Computed values

compound & space group & functional & remark & volume [Å³ per atom] & expt. \\
\hline
Mg3InO & Pm-3m & PBEsol & - & 16.5 & - \\
GdPdSb & P63mc & r2SCAN & - & 22.9 & - \\
CsRbSr2Cl6 & Cmmm & PBEsol+D3(BJ) & - & 32.1 & - \\
BaPd2Ge & R-3m & PBEsol & - & 22.7 & - \\
TiV3B4 & Cm & PBEsol & doubtful: it relaxed to a cell whose proportions differ from the given one's by over 8% & 9.2 & - \\
Mn3FeNi2 & P4/mmm & PBEsol & - & 11.4 & - \\
Cd4S3Te & R3m & r2SCAN & - & 27.6 & - \\
Ti5Al & Cmmm & HSE06 & - & 16.8 & - \\
Cu3AgZn2Si2S8 & P1 & PBEsol & - & 18.2 & - \\
rhombohedral perovskite LaGaO3 & - & r2SCAN & - & 11.8 & volume = 11.91 Å³/atom (diffraction) \\
Sc4BiSe3 & Fmmm & r2SCAN & - & 22.3 & - \\
1T-HfS2 & P-3m1 & PET-OMAD-S+D3(BJ) (machine-learned potential) & - & 20.3 & - \\
AgNbO3 & P21/c & PBEsol & - & 12.0 & AgNbO3 (Pbcm): volume = 12.15 Å³/atom (292 K, diffraction) \\
CsKMgCdSb2 & Pmm2 & LDA & - & 32.7 & - \\
Sc5Sb3AsS & Imm2 & PBEsol & - & 22.1 & - \\
Mg5ZnGeO8 & Immm & r2SCAN & - & 9.9 & - \\
Al2S3 & R-3c & B3LYP & - & 17.6 & - \\
SiSSe & P21/c & HSE06+D3 & - & 26.2 & - \\
W4Co8Ni3Pt & I4/mmm & MACE-MPA-0 (machine-learned potential) & - & 12.1 & - \\
HgGeS & P3m1 & PET-OMat-S (machine-learned potential) & - & 28.5 & - \\
YNiCu & Pmma & PBEsol & - & 17.2 & - \\
Ir3Rh2Cu2 & Imm2 & PET-OMAD-S (machine-learned potential) & - & 13.2 & - \\
Hg4Si3GeS4 & Cm & r2SCAN & - & 24.1 & - \\
WCoPt2 & I4/mmm & r2SCAN & - & 14.2 & - \\
Zn4N2HF & F222 & r2SCAN & - & 10.7 & - \\
In3Al2P5 & C2/m & PET-MAD-S 1.6 (machine-learned potential) & - & 18.8 & - \\
HgSrO2 & R-3m & r²SCAN+D3(BJ) & - & 19.9 & HgSrO2 (P3221): volume = 20.14 Å³/atom (diffraction) \\
Ti2Co3NiSi2Ge2 & C2 & r²SCAN+rVV10 & - & 13.0 & - \\
Y2Sb & P4/nmm & PBEsol & - & 27.2 & - \\
In2BiSbS4 & P2/m & MACE-MPA-0 (machine-learned potential) & - & 25.7 & - \\
B19 TiAu & Pmma & PBEsol & - & 16.2 & TiAu (Pm-3m): volume = 17.23 Å³/atom (diffraction) \\
SrAg2Te2 & P-3m1 & SevenNet-l3i5 (machine-learned potential) & - & 30.0 & - \\